We ran mTASK on a neutral H interstitial in LiScAs2O7 [C2] (33-atom cell) and found that its theoretical largest energy gap near the Fermi level is 2.525 eV and its theoretical HOMO-LUMO gap is 1.580 eV.
When Cd2ZnSeTe2 [P3m1, No. 156] is calculated with HSE06, the theoretical largest energy gap near the Fermi level is 0.992 eV and the theoretical HOMO-LUMO gap is 0.992 eV.
We ran PBEsol+U+D4 on Na3NpO4 [Fmmm, No. 69] (remark: doubtful) and found that its theoretical largest energy gap near the Fermi level is 0.995 eV.
We ran LC-ωPBE on a Pb_{Ti} center in geikielite (MgTiO3) (1 of 8 replaced) and found that its theoretical largest energy gap near the Fermi level is 10.03 eV and its theoretical HOMO-LUMO gap is 10.03 eV. When undoped MgTiO3 (geikielite, R-3) is measured, the band gap is 3.7 eV.
When a P_{As}× center (site 2 of 3) in Ga6PAs5 [P-4m2, No. 115] (24-atom simulation cell) is calculated with PBEsol, the theoretical largest energy gap near the Fermi level is 0.661 eV and the theoretical HOMO-LUMO gap is 0.661 eV.
We ran HSE06 on a V_{Pt}× center in Sr2PtH4 [I4/mmm, No. 139] (35-atom simulation cell) and found that its theoretical largest energy gap near the Fermi level is 2.153 eV and its theoretical HOMO-LUMO gap is 2.153 eV.
We ran TASK on Sr3Ca3As4P2 [P-62m] and found that its theoretical largest energy gap near the Fermi level is 0.934 eV and its theoretical HOMO-LUMO gap is 0.934 eV.
We ran PBE0 on a H_{i}× center in NaSrVF6 [P312, No. 149] (27-atom simulation cell) (remark: doubtful) and found that its theoretical largest energy gap near the Fermi level is 2.832 eV.
When In2Al5P4As3 [R3m] is calculated with r²SCAN+rVV10, the theoretical largest energy gap near the Fermi level is 1.041 eV and the theoretical HOMO-LUMO gap is 1.041 eV.
We ran HSE06 on HfGeO4 [P4/nbm, No. 125] and found that its theoretical largest energy gap near the Fermi level is 5.893 eV and its theoretical HOMO-LUMO gap is 5.893 eV.
When a Sc_{Bi} center in paraguanajuatite (Bi2Se3) (1 of 14 replaced) is calculated with RS-DDH, the theoretical largest energy gap near the Fermi level is 0.997 eV and the theoretical HOMO-LUMO gap is 0.997 eV. Experiment gives undoped Bi2Se3 (R-3m) a band gap of 0.3 eV (298 K).
When Nb2O5 [P-1, No. 2] is calculated with HSE06, the theoretical largest energy gap near the Fermi level is 3.718 eV and the theoretical HOMO-LUMO gap is 3.718 eV. As measured, Nb2O5 (phase not stated) has a band gap of 3.4 eV (approximate).
We ran HSE06 on a neutral O vacancy (site 2 of 4) in Ba2MnAs2O8 [P-1] (26-atom cell) and found that its theoretical largest energy gap near the Fermi level is 3.710 eV, its theoretical HOMO-LUMO gap is 3.710 eV, its M_tot per cell is 10 Bohr magnetons and its maximum spin magnetic moment on a single atom is 4.365 Bohr magnetons.
We ran PBE0 on ScIn2CrO6 [R3, No. 146] and found that its theoretical largest energy gap near the Fermi level is 4.270 eV, its theoretical HOMO-LUMO gap is 4.270 eV and its maximum spin magnetic moment on a single atom is 2.628 Bohr magnetons.
We ran MS0 on Al3NP2 [P3m1, No. 156] and found that its theoretical largest energy gap near the Fermi level is 0.716 eV and its theoretical HOMO-LUMO gap is 0.716 eV.
When Pt substituting for Zn in ilmenite-type ZnSnO3 [R-3] (1 in 8) is calculated with r²SCANh (remark: doubtful: the cell isn't fully relaxed), the theoretical largest energy gap near the Fermi level is 1.220 eV and the theoretical HOMO-LUMO gap is 1.220 eV. When undoped ZnSnO3 (R-3) is measured, the optical gap is 3.7 eV (at an unstated temperature, by optical absorption).
We ran HSE06 on MgCd3Te4 [Cm, No. 8] and found that its theoretical largest energy gap near the Fermi level is 1.905 eV and its theoretical HOMO-LUMO gap is 1.905 eV.
We ran DD-r²SCANH on Y2ScAlN4 [I-4, No. 82] and found that its theoretical largest energy gap near the Fermi level is 3.715 eV and its theoretical HOMO-LUMO gap is 3.715 eV.
When a Zn_{Tl} center (site 1 of 2) in FrTl3I4 [Cmmm, No. 65] (1 of 12 replaced) is calculated with DD-RSH-CAM, the theoretical largest energy gap near the Fermi level is 1.723 eV, the theoretical HOMO-LUMO gap is 1.718 eV, the M_tot per cell is 1 Bohr magnetons and the maximum spin magnetic moment on a single atom is 0.544 Bohr magnetons.
When a Pb_{Sn} center in K2SrSnBr6 [R3, No. 146] (1 of 4 replaced) is calculated with DD-r²SCANH, the theoretical largest energy gap near the Fermi level is 5.653 eV and the theoretical HOMO-LUMO gap is 5.653 eV.
When delafossite CuInO2 is calculated with HSE06, the theoretical largest energy gap near the Fermi level is 1.680 eV and the theoretical HOMO-LUMO gap is 1.680 eV.
When a Br_{Se} center (site 3 of 4) in MgZnSSe [Pm, No. 6] (25% Br-doped) is calculated with r²SCAN+rVV10, the theoretical largest energy gap near the Fermi level is 2.225 eV and the theoretical HOMO-LUMO gap is 0.000 eV.
When a rubidium atom occupying a potassium lattice site in potassium bisulfide [R3m, No. 160] (on 1 of 12 sublattice sites) is calculated with DD-RSH-CAM, the theoretical largest energy gap near the Fermi level is 6.224 eV and the theoretical HOMO-LUMO gap is 6.224 eV.
When a Zn_{Ga} center (site 2 of 2) in Ga3Al5As8 [Pmm2, No. 25] (1 of 6 replaced) is calculated with SCAN, the theoretical largest energy gap near the Fermi level is 1.500 eV and the theoretical HOMO-LUMO gap is 0.000 eV.
When a Hg_{In} center (site 2 of 2) in TlIn4I5 [C2/m, No. 12] (1 of 12 replaced) is calculated with r²SCAN+rVV10, the theoretical largest energy gap near the Fermi level is 1.105 eV and the theoretical HOMO-LUMO gap is 0.000 eV.
We ran SCAN+rVV10 on an Ag_{Se}× center in AgAlSe2 [P-4m2, No. 115] (32-atom simulation cell) and found that its theoretical largest energy gap near the Fermi level is 0.674 eV and its theoretical HOMO-LUMO gap is 0.260 eV. When undoped AgAlSe2 (I-42d) is measured, the band gap is 2.55 eV.
We ran DD-r²SCANH on Y3Sc3In2N8 [P2/m, No. 10] and found that its theoretical largest energy gap near the Fermi level is 1.924 eV and its theoretical HOMO-LUMO gap is 1.924 eV.
We ran LDA on a Sn_{S} center in cinnabar (HgS) (1 of 12 replaced) and found that its theoretical largest energy gap near the Fermi level is 0.355 eV and its theoretical HOMO-LUMO gap is 0.355 eV. As measured, undoped HgS (red HgS, P3121) has a band gap of 2.1 eV.
We ran HSEsol on MgCN2 [R-3m, No. 166] and found that its theoretical largest energy gap near the Fermi level is 5.023 eV and its theoretical HOMO-LUMO gap is 5.023 eV.
We ran HSE06 on a P_{O} center (4-fold site) in YAlO3 [Pnma, No. 62] (8.33% P-doped) and found that its theoretical largest energy gap near the Fermi level is 4.043 eV and its theoretical HOMO-LUMO gap is 0.000 eV.
When a V_{O}× center (site 2 of 4) in tavorite LiNiSO4F (32-atom simulation cell) is calculated with BEEF-vdW (remark: doubtful), the theoretical largest energy gap near the Fermi level is 2.863 eV.
We ran LC-ωPBE on PbZrO3 [Imma, No. 74] and found that its theoretical largest energy gap near the Fermi level is 7.746 eV and its theoretical HOMO-LUMO gap is 7.746 eV.